compound & space group & case & functional & remark & result & expt. \\
\hline
Cl$_2$Sn & P2$_1$/c & - & a learned potential, which relaxed it where DFT didn't & - & volume, as a learned potential alone relaxes it 25.63 Å³ per atom; formation energy, as a learned potential alone relaxes it -1.166 eV per atom; energy above rivals, as a learned potential alone relaxes it -216 meV per atom & - \\
AlO$_4$P & I-43m & - & DFT-r2SCAN & - & formation energy -2.83 eV per atom & AlO4P (P3221): formation enthalpy = -1734 kJ/mol (298.15 K, HF solution calorimetry of Juza et al.) \\
Ca$_4$InMg$_4$Na & P4/m & - & DFT-r2SCAN & - & net magnetic moment 0.00 μB per atom & - \\
AlO$_3$Sb & R-3 & - & r²SCAN+D4 & - & theoretical band gap of a free layer 4.44 eV & - \\
ZnIn3SnN5 & Cm & - & DFT-HSE06 & - & theoretical band gap 0.32 eV & - \\
Hf$_4$NaS$_8$ & F-43m & - & DFT-PBE & - & formation energy -1.52 eV per atom & - \\
N$_2$RbV & P4/nmm & - & r²SCAN+rVV10 & - & net magnetic moment 0.00 μB per atom & - \\
Lu2O3 & Pmma & - & DFT-PBE & - & density 9.22 g/cm³; energy above competing phases 105 meV/atom; cohesive energy 6.96 eV/atom & Lu2O3 (cubic, Ia-3): density = 9.42 g/cm³ (293 K) \\
CsORb & Imma & - & DFT-r2SCAN & - & formation energy -1.06 eV per atom & - \\
F$_4$Pb & I4$_1$/amd & - & r²SCAN+rVV10 & - & volume 12.9 Å³ per atom & F4Pb (I4/mmm): volume = 14.48 Å³/atom (diffraction) \\
FeHf$_2$Ni & Fm-3m & - & DFT-r2SCAN & - & net magnetic moment 0.36 μB per atom & - \\
EuTe$_4$Y$_2$ & R-3m & - & DFT-PBE & - & formation energy -1.47 eV per atom & - \\
Be$_5$C$_3$K$_2$N$_8$ & Pmm2 & compare: mixture & PBE against the same mixture & - & energy in PBE above the mixture of its competing phases -19 meV per atom & - \\
LiBiTe2 & P3m1 & - & HSE06 with spin-orbit coupling & - & excess of the least direct gap over the band gap by HSE06 with spin-orbit coupling 0.13 eV; narrowing of HSE06's band gap by spin-orbit coupling 1.08 eV & - \\
F$_6$HfLi$_2$ & P-31m & - & r²SCAN+rVV10 & - & density 5.29 g/cm³; energy above competing phases -10 meV/atom; cohesive energy 5.44 eV/atom & - \\
tetragonal erbium vanadate & #88 & - & DFT-HSE06 & 4f levels left out & theoretical band gap 4.27 eV & - \\
LiLuPb & P-62m & - & DFT-r2SCAN & - & volume 23.0 Å³ per atom & - \\
B$_2$MgMnO$_5$ & P-1 & double counting: following, kelvin: 600 & PBEsol+DMFT at 600 K, paramagnetic & - & gap of the paramagnet by DMFT 5.1 eV; paramagnet's largest lasting local moment along one axis by DMFT 4.9 μB; largest instantaneous local moment along one axis by DMFT 4.87 μB & - \\
VWC2 & R3m & - & DFT-PBE & - & theoretical band gap 0.00 eV & - \\
B$_2$MnO$_4$ & I-4 & - & DFT-HSE06 & - & volume 8.7 Å³ per atom & - \\
O$_2$Zr & P-3m1 & - & HSE06+D3 & - & formation energy -3.32 eV per atom & O2Zr (phase not stated): formation enthalpy = -1090 kJ/mol \\
K2W3Mo3Te6 & P21/m & - & r²SCAN+rVV10 & - & shear modulus 8 GPa; Young's modulus 22 GPa & - \\
SrHfO3 & Pnma & - & DFT-PBE & - & formation energy -3.33 eV per atom & formation enthalpy = -426.26 kcal/mol, or -3.6969 eV/atom (298 K) \\
Mn$_2$SSe & I-42d & - & DFT-HSE06 & - & volume 23.9 Å³ per atom & - \\